Calculated properties

We ran DFT-LDA on MnS2 (Pa-3) and found that its density of states within about 0.4 eV of the Fermi level is 0.722 states/eV per atom, its spin polarisation near the Fermi level is -95.25 % and its largest spin moment on one atom is 1.281 μB. When MnS2 (pyrite, Pa-3) is measured, the ordered moment is 5 μB (for Mn).

We ran DFT (PBE) on Ca3Zn6As3BiP2 (P31m) and found that its theoretical band gap is 0.31 eV.

We ran DFT (PBEsol) on a Sn substitutional on Al in GaAlPAs (R3m) (1 in 7) and found that its substitution energy is 1.80 eV.

We ran PBE+D3(BJ) on the (11-20) facet of CuInSe2 (P3m1) (8.1 Å film) and found that its electron affinity is 4.41 eV. Measurements on CuInSe2 (chalcopyrite, I-42d) find an electron affinity of 4.26 eV.

When a Hf substitutional on Ti in β-Ti3Au (16.7% Hf) is calculated with DFT-LDA, the density of states within about 0.4 eV of the Fermi level is 1.043 states/eV per atom.

When Ga2Al2PAs3 (P1) is calculated with HSE06@PBE, the theoretical widest gap near the Fermi level is 1.876 eV and the theoretical gap between filled and empty levels is 1.876 eV.

When the (11-20) facet of CaHfNP (R3m) (7.0 Å film) is calculated with DFT-LDA, the electron affinity is 3.01 eV.

When a neutral S vacancy defect (next to 3 Zr) in ZrTiS2Se2 (P3m1) (under -3% of biaxial strain in the (0001) plane, 24-atom cell) is calculated with PBE+D3(BJ), the theoretical gap between filled and empty levels is 0.000 eV.

When cubic Laves phase SrPd2 (Fd-3m) is calculated with WC, the density of states within about 0.4 eV of the Fermi level is 0.432 states/eV per atom.

When a neutral Nb vacancy defect (3-fold site) in Nb3AlC2 (P63/mmc) (48-atom cell) is calculated with DFT (PBEsol), the mean outward shift of the defect site's first shell of neighbours is -0.013 Å and the largest shift of a host atom is 0.091 Å.

We ran HSE03 on Cs3V2CrF12 (Amm2) and found that its magnetic moment is 0.39 μB/atom.

We ran r2SCAN meta-GGA on the (010) facet of Ca2In (Pnma) (10.6 Å film) (remark: doubtful: it includes the strain energy of another functional's geometry) and found that its surface energy is 0.69 J/m2.

When the (100) surface of ZrO2 (Pca21) (5.3 Å film) is calculated with HSE06 hybrid DFT (remark: doubtful: the cells may differ in a second way, such as a distortion that only some of them made, so their differences needn't come from the stated change), the theoretical smallest direct gap is 5.253 eV. In experiments on bulk ZrO2 (monoclinic, P21/c), the smallest direct gap is 5.3 eV (electron energy loss spectroscopy).

When Se substituting for N (next to 3 In and 3 Sc) in YSc2In2N5 (Cm) (1 in 15) is calculated with DFT (PBE), the theoretical widest gap near the Fermi level is 1.144 eV and the theoretical gap between filled and empty levels is 0.000 eV.

We ran DFT-LDA on a neutral In interstitial in Sc2YInO6 (R3) (40-atom cell) and found that its net spin moment of the cell is 1 μB and its largest spin moment on one atom is 0.221 μB.

We ran DFT (PBEsol) on CoNi2Fe (P4/mmm) and found that its magnetic moment is 1.41 μB/atom.

When a two-dimensional crystal of MnBi2Te4 (R-3m) (1 layer) is calculated with SevenNet-l3i5 (machine-learned potential) (remark: doubtful: it includes the strain energy of another functional's geometry), the formation energy is -0.19 eV/atom.

When the (110) facet of cubic K3Sb (14.5 Å film) is calculated with MACE-MPA-0 (machine-learned potential), the surface energy is 0.22 J/m2.

We ran DFT (PBEsol) on a Sn substitutional on Ga (site 3 of 6) in Ga3AsSb2 (Pm) (1 in 12) and found that its theoretical gap between filled and empty levels is 0.000 eV.

We ran PBE+D3 on Janus SnSSe and found that its theoretical smallest direct gap is 1.242 eV.

When delafossite PdCoO2 (R-3m) is calculated with DFT (PBE), the mean Fermi velocity is 4.419 10⁵ m/s.

We ran DFT (PBE) on the (010) facet of BaAg2SnSe4 (I222) (11.6 Å film) and found that its mean distance to the nearest neighbour is 2.652 Å, its distance between the film's outermost nuclei is 10.88 Å and its shortest distance between two atoms is 2.535 Å.

When the (010) surface of Mn2PAs (Pmc21) (17.7 Å film) is calculated with DFT (PBEsol), the magnetic moment is 0.84 μB/atom.

We ran HSEsol on a Ge substitutional on P (next to 1 Ga and 3 In) in InGaP2 (R3m) (25% Ge) and found that its theoretical gap between filled and empty levels is 0.000 eV.